DFT results

Within HSE06 hybrid DFT, RuPt2Al4 in R-3m is found to have a volume of 15 A^3/atom.
Within MACE-MPA-0 (machine-learned potential), Rh2In3 in P-3m1 is found to have a volume of 20 A^3/atom.
Within OFR2, Ga2InN2As in P3m1 (at a pressure of 10 GPa) is found to have a volume of 15 A^3/atom.
Al2InP2Sb in I-4m2 (at a pressure of 2 GPa) was studied in BEEF-vdW, where its volume equals 25 A^3/atom.
Hg3CdSnS5 in R3m was studied in BLYP, where its volume equals 31 A^3/atom.
antifluorite Mg2Si was studied in PET-OMAD-S (machine-learned potential), where its volume equals 21 A^3/atom. As measured, it has a volume of 21.34 Å³/atom (diffraction).
zinc-blende HgSe in F-43m was studied in TM, where its volume equals 29 A^3/atom. Experimentally, it has a volume of 28.07 Å³/atom (diffraction).
Within rMS-RPBEl, KSr2InBr6 in R3 is found to have a volume of 43 A^3/atom.
LuSi2NbO8 in I-4m2 was studied in DFT-LDA, where its volume equals 11 A^3/atom.
Zr6MoTi2N3 in C2/m was studied in r²SCAN+rVV10, where its volume equals 17 A^3/atom.
Within r2SCAN meta-GGA, ottemannite (Sn2S3) in Pnma is found to have a volume of 25 A^3/atom. Experimentally, it has a volume of 23.34 Å³/atom (diffraction).
Sn3SSe3Te2 in P3m1 was studied in DFT-LDA, where its volume equals 25 A^3/atom.
MoTa3 in Fm-3m was studied in rev-vdW-DF2, where its volume equals 17 A^3/atom.
Within HISS, CrB2 in P6_3/mmc is found to have a volume of 7 A^3/atom. Experiment gives CrB2 (P6/mmm) a volume of 7.82 Å³/atom (diffraction).
NbCu5 in Cmmm was studied in r2SCAN meta-GGA, where its volume equals 13 A^3/atom.
Cu2PtHf in P4/mmm was studied in OFR2, where its volume equals 15 A^3/atom.
IrCoGe2 in Pmc2_1 was studied in HSE06 hybrid DFT, where its volume equals 14 A^3/atom.
Within MACE-MPA-0 (machine-learned potential), Ru2Si in Fm-3m is found to have a volume of 15 A^3/atom.
ZnGaLa in C2/m was studied in MACE-MPA-0 (machine-learned potential), where its volume equals 23 A^3/atom.
Within TM, PdNb6W in I4/mmm is found to have a volume of 17 A^3/atom.
ordered CdS0.5Se0.5 in P-4m2 was studied in PET-MAD-S 1.6 (machine-learned potential), where its volume equals 27 A^3/atom.
NbN in I4_1md (under biaxial strain of -1.2% in the (001) plane) was studied in CHGNet 0.3.0+D3(BJ) (machine-learned potential), where its volume equals 11 A^3/atom. Measurements on unstrained NbN (Fm-3m) find a volume of 10.50 Å³/atom (diffraction).
Within SevenNet-l3i5 (machine-learned potential), MnAl2 in P6/mmm (remark: not the ground state) is found to have a volume of 14 A^3/atom.
SnHgSe in Cmme was studied in DFT-LDA, where its volume equals 24 A^3/atom.
Within PET-OMat-S+D3(BJ) (machine-learned potential), ordered K0.5Na0.5PbBr3 in R3 (under uniaxial strain of +0.8% in the [1-100] direction) is found to have a volume of 35 A^3/atom.
CuRuHfSi2 in I-4m2 was studied in DFT (PBEsol), where its volume equals 14 A^3/atom.
InRh2Zn in Fm-3m was studied in HSE06 hybrid DFT, where its volume equals 15 A^3/atom.
Within HSE06 hybrid DFT, zinc-blende GaN in F-43m (at a pressure of 12 GPa) is found to have a volume of 11 A^3/atom. As measured, GaN (P63mc) at ambient pressure has a volume of 11.52 Å³/atom (diffraction).
Within r2SCAN meta-GGA, FeSi2 in Fm-3m is found to have a volume of 13 A^3/atom. In experiments on FeSi2 (P4/mmm), the volume is 12.47 Å³/atom (diffraction).
Within r²SCAN+rVV10, Bi2CoO6 in P-31m (under uniaxial strain of +2.4% in the [0001] direction) is found to have a volume of 13 A^3/atom.
Within PET-MAD-S 1.6 (machine-learned potential), Zr3C2 in P-3m1 is found to have a volume of 16 A^3/atom.
Within HSE06 hybrid DFT, FeAl in Pm-3m is found to have a volume of 11 A^3/atom. As measured, it has a volume of 12.32 Å³/atom (diffraction).